First-principles data

## GeSi2O6 [C2], +1.2% uniaxial strain along [100]
DFT-PBE results
computed band gap: 4.53 eV

## BaSrTi2O6 [Pm], +1.5% uniaxial strain along [100]
DFT-HSE06 results
computed band gap: 3.50 eV
measured: Ba0.5Sr0.5TiO3 (alloy, Pm-3m): optical gap 3.05 eV (film, spin-coated at 5500 rpm on Si(100), annealed 850 C, reflectance Tauc plot)

## TiCrCN [Cm]
revTPSS results
computed band gap: 0.00 eV

## Co4Ni4CN [P4/mmm]
DFT-HSE06 results
computed band gap: 0.00 eV

## TaBiCs4Cl12 [R-3m], -0.5% biaxial strain parallel to (0001)
PBE0@PBE results
computed band gap: 3.03 eV

## ordered Hf0.75Ti0.25O2 [P-4m2], under an applied pressure of 12 GPa
DFT-PBEsol results
computed band gap: 2.29 eV

## MgZnO2 [C2/m]
HSE06@PBE results
computed band gap: 3.79 eV
measured: MgZnO2 (alloy, P63mc): band gap 4.5 eV (film)

## ordered InP0.5As0.5 [R3m]
PBE0 results
computed band gap: 1.21 eV

## ZrZnK2O4 [F-43m], under an applied pressure of 6 GPa
PBEsol+U results
computed band gap: 2.09 eV

## Cd2Zn2S3Te [P3m1]
DFT-PBEsol results
computed band gap: 0.00 eV

## AlIn3N4 [Cm], -2.25% biaxial strain in the (010) plane
PW91 results
computed band gap: 0.62 eV

## ordered W0.25Mo0.75Se2 [Pmm2]
LDA (VWN) results
computed band gap: 0.85 eV

## ordered In0.5Ga0.5N [P3m1], (0001) plane strained biaxially by +2%, remaining dimensions unchanged
GW (G0W0 from PBE) results
computed band gap: 0.38 eV
measured: In0.5Ga0.5N (alloy, wurtzite, P63mc): band gap 1.75 eV (film, 295 K, optical absorption)

## Nb2LiNaO4 [P-3m1]
DFT (LDA) results
computed band gap: 1.46 eV

## HfO2 [I4_1/amd], using the TiO2 cell parameters
RPBE results
computed band gap: 4.56 eV
measured: unstrained HfO2 (phase not stated): band gap 5.6 eV

## cubic VC
optB86b-vdW results
computed band gap: 0.00 eV
measured: band gap 0 eV (NaCl type, a metal, no gap)

## HgZnF3 [R-3c]
DFT-PBEsol results
computed band gap: 0.00 eV

## In2GaAlO6 [Cm], -2% biaxial strain in the (001) plane
DFT-PBEsol results
computed band gap: 1.46 eV

## cubic perovskite SnSrO3, under an applied pressure of 10 GPa
GW (G0W0 from PBE) results
computed band gap: 3.98 eV
measured: SnSrO3 (orthorhombic perovskite, Pnma) at ambient pressure: band gap 4.27 eV (indirect)

## ordered Ti0.25Zr0.75O2 [P2/m]
DFT-HSE06 results
computed band gap: 3.97 eV

## B4SbP3 [P-43m]
DFT-HSE06 results
remark: doubtful: the step to a band edge, which was taken from another method's bands, may not hold here
computed band gap: 1.64 eV

## ordered Ge0.75Si0.25 [Pmn2_1]
GFN1-xTB (tight binding) results
remark: doubtful: the gap is so narrow that the bands may be crossed or inverted
computed band gap: 0.14 eV

## MoWS2Te2 [Cm], +1.5% biaxial strain parallel to (100)
GW (G0W0 from PBEsol) results
computed band gap: 0.90 eV

## ScInO3 [P3m1], -2.4% biaxial strain parallel to (11-20)
vdW-DF-cx results
computed band gap: 2.19 eV